DFT results

[GGA-PBE] Au2CuClBr2 (P3m1): volume = 21.8 Å³/atom
[GGA-PBEsol] ordered Sn₀.₅Si₀.₅O₂ (P2₁/c), -1.2% biaxial strain in the (001) plane: volume = 9.7 Å³/atom
[PET-OMAD-S (machine-learned potential)] GeTe (P6₃/mmc): elastic Debye temperature = 230.0 K; vs experiment: GeTe (trigonal, distorted NaCl, R3m): Debye temperature 205 K (calorimetric, 3-D Debye fit to heat capacity, 50 K to room temperature)
[r2SCAN meta-GGA] Cs₂TeCl₆ (Fm-3m), on the lattice of Rb2TeCl6 (remark: without LO-TO splitting): top optical phonon = 290 cm-1; vs experiment: unstrained Cs2TeCl6 (Fm-3m): highest zone-centre phonon 289 cm⁻¹ (single crystal, Raman)